Q: What does r2SCAN give for wurtzite zinc(II) oxide (ε_biax = -2.25% in the (10-10) plane)?
A: The c-axis lattice parameter is 5.094 Å, the D_calc is 5.835 g/cm^3, the average nearest-neighbor distance ⟨dNN⟩ is 1.958 Å, the shortest Zn–neighbor distance in the first coordination shell is 1.958 Å, the distance from zinc to the furthest atom in its first coordination sphere is 1.969 Å and the lattice strain perpendicular to the (10-10) planes is 2.628 %.
When ZnO (P63mc) is measured, c = 5.207 Å (undoped). When unstrained ZnO (hexagonal, P63mc) is measured, the density is 5606 kg/m³ (293 K).

Q: What does PBEsol give for MnPbF6 in P-1 (on the lattice of MnSnF6)?
A: The average nearest-neighbor distance ⟨dNN⟩ is 1.889 Å and the ⟨dNN⟩ (Pb site, 6-fold coordination) is 2.446 Å.

Q: What does LDA give for tetragonal NiSiP2 in P-4m2, tetragonal?
A: The wavenumber of the lowest-lying optical phonon at the Brillouin zone centre (negative if imaginary) is 137.1 cm^-1.

Q: What does HSE06 give for rhombohedral MgHgS2 in R-3m, rhombohedral?
A: The wavenumber of the lowest-lying optical phonon at the Brillouin zone centre (negative if imaginary) is 84.15 cm^-1.

Q: What does PBEsol give for trigonal GeHf2C3 in P3m1, trigonal?
A: The wavenumber of the lowest-lying optical phonon at the Brillouin zone centre (negative if imaginary) is 32.65 cm^-1.

Q: What does PBEsol give for RbKN2F in C2/m?
A: The calculated band gap is 0.00 eV.

Task: estimate the OFR2 result for Sc2Al3Ge in R-3m.
Answer: formation energy from the elements -0.51 eV per atom

Q: What does PBEsol give for rhombohedral Ca2BN2Cl in R-3m, rhombohedral?
A: The calculated band gap is 3.06 eV.
Experimentally, Ca2BN2Cl (Pnma) has a band gap of 3.99 eV (powder, diffuse reflectance).

Task: estimate the MS2 result for Zn3Se2Te in Imm2 (remark: doubtful: it includes the strain energy of another functional's geometry).
Answer: formation energy from the elements -0.56 eV per atom

Task: estimate the PBEsol+DMFT result for NbFePt2 in P4/mmm (on the lattice of NbZnPt2).
Answer: calculated band gap 0.00 eV

Q: What does DD-r2SCANH give for rhombohedral ScGaAl2N4 in R3m, rhombohedral?
A: The calculated minimum vertical band gap is 4.393 eV.

Q: What does GW (G0W0 from r2SCAN) give for tetragonal germania in I-4, tetragonal?
A: The calculated minimum vertical band gap is 6.794 eV.
Experimentally, GeO2 (rutile, P42/mnm) has a band gap of 4.6 eV.